{"formula": "Ca3BN3", "sg": "#123", "xc": "PBEsol", "lattice constant a [Å]": 3.524, "lattice constant c [Å]": 8.081, "density [g/cm³]": 2.864, "mean distance to the nearest neighbour [Å]": 1.897, "shortest distance between two atoms [Å]": 1.353, "measured": "a = 3.549, c = 8.214 Å (diffraction)"}